CsCd(NO2)3 (R3): calculated and measured properties

Volume: calculated: HSE06 15.25 Å³/atom; r²SCAN+rVV10 14.29 Å³/atom; MACE-MPA-0+D3(BJ) (machine-learned potential) 15.17 Å³/atom; PBEsol 14.63 Å³/atom; r2SCAN 14.74 Å³/atom; LDA 13.19 Å³/atom; PBE 15.89 Å³/atom; MACE-MPA-0 (machine-learned potential) 15.67 Å³/atom | lab: 14.77 Å³/atom (diffraction)
Lattice constant a: calculated: HSE06 7.818 Å; PBEsol 7.713 Å | lab: 7.72 Å (powder X-ray diffraction); 7.731 Å (diffraction)
Lattice constant c: calculated: HSE06 9.495 Å; PBEsol 9.368 Å | lab: 9.417 Å (295 K, X-ray powder diffraction)